First-principles data

r²SCANh run on tetragonal Sn4GePI (I-4) finished: calculated Eg (direct) = 0.22 eV, calculated density = 5.42 g cm⁻³, decomposition energy (negative if stable) = 107 meV per atom
PBE0 run on triclinic Ti3Mg2O8 (P-1), spin-unpolarized finished: calculated Eg (direct) = 5.53 eV, calculated density = 3.82 g cm⁻³
HSE06 run on orthorhombic CdCs2SiO4 (Pca2_1) finished: calculated Eg (direct) = 4.71 eV
HSE06 run on cubic PdK2H6 (Fm-3m) finished: calculated Eg (direct) = 4.50 eV
r2SCAN run on orthorhombic Cd2AgTe2I (Cmc2_1) finished: calculated Eg (direct) = 1.36 eV
HSE06 run on Ba4PdP2 (I-42d) finished: calculated Eg (direct) = 0.99 eV
HSE06 run on orthorhombic InK2RbAs2 (Cmce) finished: calculated Eg (direct) = 1.12 eV
HSE06 run on Bi2Ge4Se7 (R-3m) finished: calculated Eg (direct) = 0.40 eV
HSE06 run on triclinic Zr7Ca2O16 (P1) finished: calculated Eg (direct) = 5.43 eV, calculated electronic band gap Eg with SOC included = 5.37 eV
HSE06 run on xenotime-type neodymium phosphate (remark: 4f levels left out) finished: calculated Eg (direct) = 7.50 eV
HSE06 run on monoclinic Te5S (C2) finished: calculated Eg (direct) = 1.04 eV
HSE06 run on orthorhombic boron nitride (Amm2) finished: calculated Eg (direct) = 2.69 eV; vs lab value: BN (hexagonal layered, P63/mmc): smallest direct gap = 6.36 eV (film, 300 K, photocurrent excitation spectroscopy)
HSE06 run on triclinic ZnK4SeS2 (P-1) finished: calculated Eg (direct) = 2.85 eV, calculated density = 2.56 g cm⁻³, decomposition energy (negative if stable) = 39 meV per atom
HSE06 run on orthorhombic Al2InF7 (Pmc2_1) finished: calculated Eg (direct) = 2.11 eV
HSE06 run on monoclinic TlSbSe2 (P2_1/c) finished: calculated Eg (direct) = 1.29 eV, calculated electronic band gap Eg with SOC included = 1.24 eV; vs lab value: TlSbSe2 (monoclinic, P21): band gap = 0.82 eV (single crystal)
HSE06+D3 run on rhombohedral molybdenum diselenide (R3m) finished: calculated Eg (direct) = 2.11 eV, calculated electronic band gap Eg with SOC included = 1.11 eV, calculated density = 7.47 g cm⁻³, decomposition energy (negative if stable) = -239 meV per atom; vs lab value: MoSe2 (2H, P63/mmc): smallest direct gap = 1.69 eV (single crystal, 77 K, A exciton series limit, E perpendicular to c, exciton absorption series); MoSe2 (R3m): optical gap = 1.54 eV (nanostructure, 1 layer, photoluminescence); MoSe2 (hexagonal, P63/mmc): density = 6.9 g/cm³ (298 K)